Simulation summary

[DFT (r2SCAN)] Rb3Tl3Bi2 in Cmcm: shear modulus = 5 GPa, Young's modulus = 14 GPa
[Boltzmann equation in r2SCAN+U] Cu3SiO5 in C2/m, temperature: 300: mean width of the phonons, as a share of their frequency, at 300 K by the Boltzmann equation in r2SCAN+U = 3.01 %, share of the lattice thermal conductivity that is tunnelling between modes at 300 K by the Boltzmann equation in r2SCAN+U = 11.10 %
[perturbation theory (r2SCAN)] Zn2SiO4-III in Pnma: electronic permittivity, as AMSET was given it = 3.0
[r2SCAN0] rock-salt RbF in Fm-3m: formation energy = -2.90 eV per atom; vs measured: formation enthalpy -131.9 kcal/mol (298 K)
[DFT (r2SCAN)] CaSnGeO5 in P-1: volume = 12.8 Å³ per atom
[r2SCAN+rVV10] ordered In0.5Al0.5Te in I4/mcm: volume = 30.3 Å³ per atom
[r2SCAN+rVV10] weberite Ca2Sb2O7: volume = 12.6 Å³ per atom; vs measured: Ca2Sb2O7 (Fd-3m): volume 12.27 Å³/atom (diffraction)
[Meep, on r2SCAN] FeRh5Ga4 in R-3m, gap: HSE06, wavelength: 365, period: 100, width: 30, height: 150: wire-grid extinction ratio at 365 nm = 31.1 dB, wire-grid transmittance at 365 nm = 66 %